Computed values

* Sr2ZrRuO6 (#123): DFT-PBEsol (remark: doubtful) density of states within about 0.4 eV of the Fermi level 0.364 states/eV per atom
* Na2LiN3O6 (Cm), neutral O vacancy (site 1 of 2), 24-atom cell: RPBE net spin moment of the cell 2 μB, largest spin moment on one atom 1.308 μB
* bct indium(110) slab, 13.5-Å-thick slab: PBEsol+D3(BJ)+SOC density of states within about 0.2 eV of the Fermi level 0.510 states/eV per atom
* FeCo6 (#166): DFT-PBEsol density of states within about 0.2 eV of the Fermi level 1.118 states/eV per atom, spin polarisation near the Fermi level -60.36 %, largest spin moment on one atom 2.254 μB
* AgCuS2(010) slab (#14), 4.8-Å-thick slab: DFT-PBEsol (remark: doubtful: it includes the strain energy of another functional's geometry) surface energy 0.66 J/m²
* NiTi2 (Fm-3m), neutral B interstitial, 24-atom cell: DFT-PBEsol largest shift of a host atom 0.182 Å
* ordered In0.5Al0.5N(110) slab (#122), 5.0-Å-thick slab: PBE+rVV10L calculated band gap 0.67 eV; vs expt.: In0.5Al0.5N (alloy, wurtzite, P63mc): optical gap 2.56 eV (film, sputtered on sapphire, degenerate n-type 10^20-10^21 cm-3, Burstein-Moss shifted)
* Sc2SeTe2 (#187): DFT-PBE lowest optical phonon at the zone centre (negative if imaginary) 37.01 cm⁻¹
* GaAl3N2P2 (#6), Se_P (next to 2 Al and 2 Ga), 1/8 substitution: PBE+D3 (remark: doubtful) net spin moment of the cell 0.019 μB, largest spin moment on one atom 0.001 μB
* monoclinic zinc tungstate(001) slab, 10.0-Å-thick slab: LAK electron affinity 4.50 eV
* Ga7AlSb3As5 (#6): PET-MAD-S 1.6 (machine-learned potential) bulk modulus 59 GPa
* wurtzite zinc telluride(11-20) slab, 6.5-Å-thick slab: DFT-PBE ionization energy 5.49 eV; vs expt.: ZnTe (F-43m): ionisation energy 5.79 eV
* ordered Ga1.5Al0.5S3 (#146), Pb_Ga (site 2 of 3), 1/9 substitution: DFT-r2SCAN lattice constant a 6.191 Å, lattice constant c 16.84 Å, mean distance from the doped site to its 6 nearest neighbours 2.766 Å, change in volume per atom 3.982 %
* Cu (Fm-3m), Ni substituting for Cu, 1 in 27: DFT-PBEsol density of states within about 0.4 eV of the Fermi level 0.323 states/eV per atom
* Cd2ZnTe3 (I-4m2), (100) surface, 4.6 Å film: PBE+D3(BJ) electron affinity 3.13 eV
* Cd5HgS3Te3 (P3m1), As substituting for Te (site 2 of 3), 1 in 9: DFT-r2SCAN lattice constant a 4.365 Å, lattice constant c 21.69 Å, mean distance from the doped site to its 4 nearest neighbours 2.577 Å, change in volume per atom -1.505 %
* ScTaMo4 (F-43m), W substituting for Ta, 1 in 4: MACE-MPA-0 (machine-learned potential) substitution energy 1.01 eV
* YOCl (P4/nmm): DFT-PBE (remark: doubtful: it includes the strain energy of another functional's geometry) formation energy -3.06 eV per atom; vs expt.: formation enthalpy -1005 kJ/mol (powder, 298 K, solution calorimetry in 4 N HCl)
* magnesium metagermanate (MgGeO3) (#8), Ga_Ge (6-fold site), 1/6 substitution: DFT-PBEsol (remark: doubtful) net spin moment of the cell 0.999 μB, largest spin moment on one atom 0.245 μB
* Mg2AgAu (#123): DFT (LDA) volume 16.8 Å³ per atom
* Li4Si2PN3 (#38): DFT-PBE hole mass (harmonic mean over directions) 0.901 m_e
* SrMg2Bi2 (P-3m1), (11-20) surface, 7.3 Å film: PET-OMAD-S (machine-learned potential) surface energy 0.56 J/m²
* ordered W0.5Mo0.5Te2, Sb_Mo in a sheet, 1/6 substitution: r²SCAN+rVV10 (remark: doubtful) work function 4.79 eV
* gold (Au) (#225): SCAN density of states within about 0.2 eV of the Fermi level 0.271 states/eV per atom, mean Fermi velocity 14.06 10⁵ m/s